Calculated properties

LiSrP (11-20) surface in P-6m2, 10.6-Å-thick slab by HSE06 -> computed smallest direct gap 0.983 eV
CsLiTlBi in R3m, (11-20) surface, 7.3 Å film by HSE06 -> computed smallest direct gap 0.877 eV
ZrSnSe4 in Pmn2_1, two-dimensional (2D) nanosheet, 1-layer slab by HSE06+D3(BJ) (remark: doubtful) -> computed smallest direct gap 0.982 eV
KScSe2 in R-3m by r2SCAN+rVV10 -> computed smallest direct gap 2.349 eV
TlAlPo2 in I4/mcm by PBEsol (remark: doubtful: the gap is so narrow that the bands may be crossed or inverted) -> computed smallest direct gap 0.031 eV
Ca3Ga2O6 in I4/mmm by r2SCAN -> computed smallest direct gap 3.138 eV
Bi2Se2Te in R3m by r2SCAN+D4 -> computed smallest direct gap 0.675 eV; vs experiment: Bi2Se2Te (alloy, R-3m): band gap 0.25 eV (ARPES at 10-80 K)
calcium monoaluminate (010) surface in P2_1/m, 7.5-Å-thick slab by HSEsol -> computed smallest direct gap 5.382 eV
Zn2CdS3 in Cmc21 by HSE06@PBE -> computed smallest direct gap 2.841 eV
Hf4ZrS5Se5 in Cm, two-dimensional (2D) nanosheet, 2 ML by r2SCAN+rVV10 -> computed smallest direct gap 1.016 eV
BaThSb2 in R-3m by HISS -> computed smallest direct gap 1.010 eV
MgZn4Se4Te in Imm2 by HSEsol -> computed smallest direct gap 2.024 eV
RbKAu2 (010) surface in Amm2, 7.0-Å-thick slab by PBEsol (remark: doubtful: the gap is so narrow that the bands may be crossed or inverted) -> computed smallest direct gap 0.025 eV
Al2BP2As in I-4m2 by optB86b-vdW -> computed smallest direct gap 0.882 eV
Sr4PbS5 (100) surface in I4/mmm, 6.3-Å-thick slab by HISS -> computed smallest direct gap 1.257 eV
Cd5S2Te3 in Imm2 by HSE06 -> computed smallest direct gap 1.172 eV